Calculated properties

Calculations on the (112) surface of tetragonal S2Si (I-42d) with r2SCAN+rVV10 yield a surface energy σ of 0.80 J m⁻².
In experiments on Cu2ZnSiTe4 (tetragonal, I-42m), the band gap is 1.47 eV. Calculations on Cu2ZnSiTe4 (I-4) with HSE yield a theoretical minimum vertical gap between the valence and conduction bands of 1.45 eV.
Calculations on t-Se with r2SCAN+rVV10 yield a magnetic moment per atom of 0.00 μB/atom.
Calculations on Ba4Cl6O (P63mc) with r²SCAN yield a theoretical E_gap of 5.16 eV.
Calculations on K5AgI4 (I4/m) with HSE yield a theoretical E_gap of 3.14 eV.
With r²SCAN, we obtain for the (21-30) surface of GaMnZn (P63/mmc) a surface energy σ of 1.05 J m⁻².
Calculations on Cd2SnO4 (Pbam) with r²SCAN yield a mass density of 7.62 g/cm3, a formation energy ΔEcp relative to the most competing phases of -16 meV atom⁻¹ and a cohesive energy per atom of 3.94 eV per atom.
Calculations on FeCoBe2 (P4/mmm) with r²SCAN yield a mass density of 6.11 g/cm3, a formation energy ΔEcp relative to the most competing phases of 59 meV atom⁻¹, a cohesive energy per atom of 4.41 eV per atom and an electronic DOS g(EF) of 0.53 per eV per atom.
With r2SCAN+U, we obtain for CaCuF4 (I4/mcm) a theoretical E_gap of 3.78 eV.
In the lab, InO3Y (P63cm) shows a volume of 13.86 Å³/atom (diffraction). With r2SCAN+rVV10, we obtain for InO3Y (P63/mmc) a V/N of 14.0 Å^3/atom.
Calculations on the (111) surface of AlMnNi6 (Fm-3m) with r²SCAN yield a surface energy σ of 2.12 J m⁻².
With r²SCAN, we obtain for Fe5Ga3Ge2 (Cmcm) a modulus of rigidity (G) of 69 GPa and a Young's modulus of 174 GPa.
Calculations on SbS2 (P21) with r2SCAN+rVV10 yield an E_form of -0.24 eV per atom.
When BaO (Fm-3m) is measured, the density is 5.992 g/cm³ (rock salt, 298 K, X-ray density) and the cohesive energy is 983 kJ/mol (298 K, standard enthalpy of atomisation). With r²SCAN, we obtain for rock-salt BaO (Fm-3m) a mass density of 5.98 g/cm3, a formation energy ΔEcp relative to the most competing phases of -511 meV atom⁻¹ and a cohesive energy per atom of 5.20 eV per atom.
Calculations on BiRbZn (P63/mmc) (type: half-Heusler) with MS2 yield a relative energy of the half-Heusler phase of 292 meV atom⁻¹.
With the RPA on formation and cohesion (on r2SCAN's orbitals), we obtain for AsSb2Se2 (C2/m) a RPA cohesive energy of 2.80 eV per atom and a formation energy E_f at the RPA level of -0.20 eV per atom.
Calculations on glaserite-type NaO8Rb3Ru2 with r²SCAN yield a magnetic moment per atom of 0.00 μB/atom.
With HSE, we obtain for stillwellite-type BO5PSr a magnetic moment per atom of 0.00 μB/atom.
With r²SCAN, we obtain for the (211) surface of Al2Nb3 (P4/mbm) a work function Φ of 4.40 eV.
With r²SCAN, we obtain for AlFeH6Na (F-43m) (remark: the crystal is unstable) a decomposition energy per H2 released of -0.29 eV per molecule.
With HSE, we obtain for B2S4Sr (R-3) a theoretical E_gap of 3.93 eV.
Calculations on BiMg2InO6 (R3) with r²SCAN yield a mass density of 6.61 g/cm3, a formation energy ΔEcp relative to the most competing phases of -4 meV atom⁻¹ and a cohesive energy per atom of 4.51 eV per atom.
With r²SCAN, we obtain for Ti5Zn2Ga (I4/mmm) an E_form of -0.29 eV per atom.
With HSE, we obtain for Ca2H3I (P-3m1) a theoretical E_gap of 2.37 eV.